Simulation summary

crystal; space group; theory; remark; result; expt.
RbKNaF3; Imm2; SCAN+rVV10; -; volume per atom 18 Å³ per atom; -
HfZr2S6; C2/m, no. 12; PBEsol; -; "hole effective mass (harmonic mean over directions) 0.548 m_e; VRH shear modulus G 32.29 GPa; modulus of elasticity (Hill average) 79.45 GPa; maximum zone-centre phonon frequency ω_max of the modelled cell 400.6 cm^-1; excess enthalpy over a mechanical mixture of C2/m ZrS2 and C2/m HfS2 -0.352 meV/atom; Poisson's ratio from the Hill-averaged bulk and shear moduli 0.230"; -
RhAuCu4; F-43m, no. 216; HISS; -; lowest ω_opt(Γ) (< 0 if imaginary) 50.15 cm^-1; -
CaAuAgIn; F-43m, no. 216; r2SCAN+SOC; -; "DOS near EF (about ±0.2 eV) 0.388 states/eV per atom; average Fermi velocity 8.687 10⁵ m/s"; -
BiHBr2; P63/mmc; LDA; -; calculated minimum direct energy gap 0.509 eV; -
PdAlSb; F-43m, no. 216; PBEsol; -; lowest ω_opt(Γ) (< 0 if imaginary) 166.7 cm^-1; -
WNbAs2P2; Cm, no. 8; PBEsol; -; calculated band-gap energy 0.0 eV; -
BaVF6; R-3m; MACE-MPA-0 (machine-learned potential); doubtful: the cell is unstable against strain in DFT; "elastic tensor component C44 15.74 GPa; Poisson's ratio from the Hill-averaged bulk and shear moduli 0.324; polycrystalline longitudinal elastic wave velocity vl 4.017 km/s; polycrystalline shear wave velocity 2.049 km/s; ΘD (elastic) 276.1 K"; -
Fe2C; I4/mcm, no. 140; PBEsol+SOC; -; magnetic moment per atom 1.2 Bohr magnetons per atom; Fe2C (ε): saturation moment per atom = 1.15 μB
Ba2ZrTiN4; P4mm, no. 99; MACE-MPA-0 (machine-learned potential); -; "VRH shear modulus G 38.51 GPa; modulus of elasticity (Hill average) 102.1 GPa; elastic tensor component C11 149.0 GPa; elastic tensor component C12 117.1 GPa; elastic tensor component C13 61.70 GPa; elastic tensor component C33 125.1 GPa"; -
Ge2N2O; Cmc2_1, no. 36; r2SCAN; -; volume per atom 14 Å³ per atom; volume = 13.68 Å³/atom (diffraction)
Gd2Ni2GeSi; P-6m2, no. 187; HSE06; doubtful: it includes the strain energy of another functional's geometry; formation energy -0.7 eV atom⁻¹; -
BaWP3; C2/m, no. 12; r2SCAN; -; P-site bond distance averaged over the first neighbor shell 2.352 Å; -
Sc3SiO; Pm-3m, no. 221; rMS-RPBEl; -; volume per atom 16 Å³ per atom; -
Hf2PdPt3; P4mm, no. 99; PBEsol; without LO-TO splitting; ω_max(Γ) 176 cm^-1; -
Zr4IrGa; I422, no. 97; r2SCAN+SOC; -; calculated band-gap energy 0.0 eV; -
Cu4Zn2Al; I4/mmm, no. 139; MACE-MPA-0 (machine-learned potential); without LO-TO splitting; ω_max(Γ) 316 cm^-1; -
KPd2P2; I4/mmm, no. 139; PET-MAD-S 1.6 (machine-learned potential); without LO-TO splitting; ω_max(Γ) 298 cm^-1; -
Hf4Si2AsPTe4; I-42m; rev-vdW-DF2; doubtful: it includes the strain energy of another functional's geometry; formation energy -0.8 eV atom⁻¹; -
Ba3SrZn2S6; Cm, no. 8; PBEsol; without LO-TO splitting; ω_max(Γ) 296 cm^-1; -
Na2LaInTe4; P2/m, no. 10; MACE-MPA-0 (machine-learned potential); -; formation energy -1.0 eV atom⁻¹; -
Mo2RhIr; Pmmm, no. 47; PBEsol; doubtful; DOS near EF (about ±0.2 eV) 0.494 states/eV per atom; -
NaLi2O3; R32; r2SCAN; -; "hole effective mass (harmonic mean over directions) 2.295 m_e; maximum zone-centre phonon frequency ω_max of the modelled cell 796.5 cm^-1"; -
Ca2NiN2; I4/mmm, no. 139; PBE0; -; largest local spin magnetic moment μ_spin 1.323 μB; -